Calculated properties

crystal  symmetry  case  experimental value  functional  remark  result
LiScNiSi  F-43m, no. 216  -  -  r²SCAN  -  shear modulus 82 GPa; E 200 GPa
Ru2TaIn  Fm-3m, no. 225  temperature: 300  -  Boltzmann equation in r2SCAN+rVV10  without scattering by electrons  r²SCAN+rVV10 κl,avg at T = 300 K 23.9 W/(m·K); smallest eigenvalue of the κL tensor at 300 K (r2SCAN-BTE) 23.94 W/(m·K); κL anisotropy (max/min) at 300 K from the r²SCAN phonon BTE 1.00
Li2O  Pnma, no. 62  -  Li2O (Fm-3m): volume = 8.23 Å³/atom (diffraction)  r²SCAN  -  average volume per atom 7.6 Å3/atom
TiVB4  P6/mmm, no. 191  -  -  r²SCAN  -  bulk resistivity at room temperature 8.0 micro-ohm cm
Y3SiSe2  Immm, no. 71  -  -  r²SCAN  -  net spin moment 0.00 Bohr magnetons per atom
BeCl2  Pa-3  (210) surface  -  r²SCAN  -  γ_surf 0.25 J/m2
InAs  Pa-3, no. 205  -  InAs (F-43m): shear modulus = 30.5 GPa (isotropic average), Young's modulus = 74 GPa  r2SCAN+rVV10  -  shear modulus 31.5 GPa; E 80.1 GPa
Sr2HgGe  Fm-3m, no. 225  temperature: 300  -  Boltzmann equation in the hybrid HSE06  -  average lattice thermal conductivity at 300 K from the Boltzmann transport equation (HSE06) 0.88 W/(m·K); lowest principal lattice thermal conductivity (LTC) at 300 K from an HSE06 phonon BTE calculation 0.88 W/(m·K); ratio of maximum to minimum directional lattice thermal conductivity at 300 K from the Boltzmann transport equation with HSE06 1.00; average phonon linewidth as a percentage of frequency at 300 K from a BTE calculation at the HSE06 level 5.78 %; relative coherence contribution to the lattice thermal conductivity at 300 K (BTE, HSE06) 13.89 %
ScAlF6  R-3, no. 148  -  -  r²SCAN  -  average volume per atom 13.0 Å3/atom
LiBaIrF6  F-43m, no. 216  -  -  r²SCAN  -  D_calc 5.80 g/cc; E_hull (compound itself excluded from the hull) 58 meV/atom; cohesive energy per atom 4.59 eV atom⁻¹
Hg2In3  R-3m, no. 166  -  -  r2SCAN, from the optical spectrum  -  plasma frequency ωp of the free electrons 8.88 eV
KBaHfNbO6  F-43m  -  -  r²SCAN  -  theoretical energy gap 2.91 eV
pre-perovskite PbTiO3  -  -  -  r2SCANh  -  net spin moment 0.00 Bohr magnetons per atom
CuAu-I-type MnPd  -  -  volume = 14.84 Å³/atom (diffraction)  r²SCAN  -  average volume per atom 14.7 Å3/atom
CaLuHf2N4  Imma, no. 74  -  -  r2SCAN, from the optical spectrum  -  plasma frequency ωp of the free electrons 4.97 eV
RbBaBi  P4/nmm, no. 129  -  -  r²SCAN  -  enthalpy of formation -0.84 eV atom⁻¹